Computed values

ZrSi2O6 in C222, -1.2% biaxial strain in the (001) plane; DFT (LDA); computed smallest direct gap: 5.038 eV
KAsO2 in Pbcm, -1% biaxial strain in the (100) plane; PBE0@PBE; computed smallest direct gap: 5.836 eV
orthorhombic Sr3Ru2SnO9 in Cmmm, no. 65, ε_biax = +1.5% in the (001) plane; DFT-PBE; net magnetic moment: 0.28 μB/atom
In2PAs in P3m1; PBE+D3(BJ); volume: 27.3 Å³/atom
hexagonal stannic oxide in P6_222, no. 180; HSE06@PBE; computed smallest direct gap: 3.908 eV; vs experiment: SnO2 (P42/mnm): band gap = 3.6 eV (300 K, optical)
monoclinic Mg5In2 in C2/m, no. 12, ε_biax = +3% in the (100) plane; DFT-PBEsol; volume: 23.4 Å³/atom
orthorhombic RuWO5 in Amm2, no. 38, ε_biax = +1.5% in the (010) plane; DFT-PBE; density of states within about 0.2 eV of the Fermi level: 0.284 states/eV per atom
monoclinic Ru2Ni2Cu in C2/m, no. 12; MACE-MPA-0 (machine-learned potential); volume: 12.5 Å³/atom
tetragonal Ge2SiC in P-4m2, no. 115, ε_biax = +2% in the (001) plane; DFT-PBEsol; strain normal to the (001) plane: -1.421 %
tetragonal B2NP in P-4m2, no. 115; GFN1-xTB (tight binding); mean electron effective mass: 0.62 m_e
orthorhombic Ga2AlPAs2 in Imm2, no. 44, ε_biax = +0.5% in the (001) plane; PET-OMat-S (machine-learned potential); energy relative to the unstrained cell: 0.394 meV/atom; mean in-plane stress, positive in tension: 0.544 GPa
TiSnSe4 in P3m1, +0.75% uniaxial strain along [0001]; PET-MAD-S 1.6+D3(BJ) (machine-learned potential); lowest optical phonon at the zone centre (negative if imaginary): 19.82 cm⁻¹
tetragonal CsRbH2 in P4/mmm, no. 123; PBE0; computed band gap: 3.78 eV
tetragonal titania in P4_2/nmc, no. 137, 8 GPa; DFT-HSE06; computed band gap: 3.96 eV; vs experiment: TiO2 (phase not stated) at ambient pressure: band gap = 3.2 eV (pure)
Nb4AsP3 in Pmm2, +0.75% uniaxial strain along [010]; DFT-PBEsol; lattice constant a: 3.329 Å; lattice constant b: 3.383 Å; lattice constant c: 11.35 Å; density: 7.011 g/cm³; mean distance to the nearest neighbour: 2.529 Å; shortest distance from P to its first shell of neighbours: 2.510 Å
tetragonal SnSrHf2O6 in P4/mmm, no. 123, 12 GPa; SevenNet-l3i5 (machine-learned potential); volume: 13.3 Å³/atom